With HSEsol, we obtain for HfPdAgAl (F-43m, No. 216) a DOS within ~0.4 eV of EF of 0.308 states/eV per atom.

Calculations on an oxygen substitutional on carbon (next to 5 Nb and 1 Ti) in TiNb2WC2 (Pm, No. 6) (sublattice concentration 1/8) with r2SCAN yield a DOS within ~0.4 eV of EF of 0.400 states/eV per atom.

With r²SCAN+rVV10, we obtain for a nickel substitutional on platinum in PtAg3 (Pm-3m, No. 221) (sublattice concentration 1/8) a DOS within ~0.4 eV of EF of 0.403 states/eV per atom.

With HSE06, we obtain for a neutral phosphorus-on-arsenic antisite (next to 2 Nb and 4 Ta) in Ta2Nb4As3P3 (Cm, No. 8) (simulation box of 36 atoms) a DOS within ~0.4 eV of EF of 0.169 states/eV per atom.

Calculations on a neutral B vacancy in CaCo3B2 (P6/mmm) (36-atom cell) with HSE06 yield a DOS within ~0.4 eV of EF of 0.249 states/eV per atom.

With r2SCAN, we obtain for an iridium substitutional on rhodium (next to 12 Rh) in Rh7Co (Fm-3m, No. 225) (sublattice concentration 1/28) (remark: not the ground state) a DOS within ~0.4 eV of EF of 1.113 states/eV per atom, a DOS spin polarization near EF of -6.87 %, a total magnetic moment per cell of 16.28 μB and a largest on-site spin moment of 2.333 μB.

Calculations on a neutral vacancy on the silicon sublattice in Ti4SiC2S (P-6m2, No. 187) (simulation box of 32 atoms) with optB88-vdW yield a DOS within ~0.4 eV of EF of 0.445 states/eV per atom.

Calculations on a neutral vacancy on the magnesium sublattice (site 2 of 3) in Mg5Zn (P4/mmm, No. 123) (simulation box of 54 atoms) with PBEsol yield a DOS within ~0.4 eV of EF of 0.417 states/eV per atom.

Calculations on a neutral vacancy on the indium sublattice (site 2 of 2) in ordered La3In0.75Al0.25 (P4/mmm, No. 123) (simulation box of 32 atoms) with r2SCAN yield a DOS within ~0.4 eV of EF of 1.282 states/eV per atom.

Calculations on a neutral vacancy on the gallium sublattice (site 2 of 3) in YCu6Ga6 (C2/m, No. 12) (simulation box of 26 atoms) with r²SCAN+SOC yield a DOS within ~0.4 eV of EF of 0.309 states/eV per atom.

With PBEsol, we obtain for NpAl2 (Fd-3m, No. 227) a DOS within ~0.4 eV of EF of 1.913 states/eV per atom, a DOS spin polarization near EF of 68.00 % and a largest on-site spin moment of 3.827 μB. In experiments on it, the ordered moment is 1.52 μB (polycrystal, for Np, 237Np Mössbauer hyperfine field).

With r²SCAN+rVV10, we obtain for a lead substitutional on iron (site 1 of 3) in FeGa (R-3m, No. 166) (sublattice concentration 1/13) a DOS within ~0.4 eV of EF of 0.491 states/eV per atom, a DOS spin polarization near EF of -39.50 %, a total magnetic moment per cell of 28.03 μB and a largest on-site spin moment of 2.582 μB.

With r2SCAN, we obtain for La2Pd5Si2 (P4/mmm, No. 123) a DOS within ~0.4 eV of EF of 0.445 states/eV per atom.

Calculations on TiV5Sb2 (P-4m2, No. 115) with r²SCAN+SOC yield a DOS within ~0.4 eV of EF of 0.999 states/eV per atom.

With HSE06+D3(BJ), we obtain for a bismuth substitutional on tantalum in Ta2WVS8 (P-6m2, No. 187) (sublattice concentration 1/6) a DOS within ~0.4 eV of EF of 0.175 states/eV per atom, a DOS spin polarization near EF of -7.79 % and a largest on-site spin moment of 1.192 μB.

Calculations on a tin substitutional on bismuth (9-fold site) in Ba7Bi3O2 (I4/mmm, No. 139) (sublattice concentration 1/6) with r²SCAN+SOC yield a DOS within ~0.4 eV of EF of 0.351 states/eV per atom.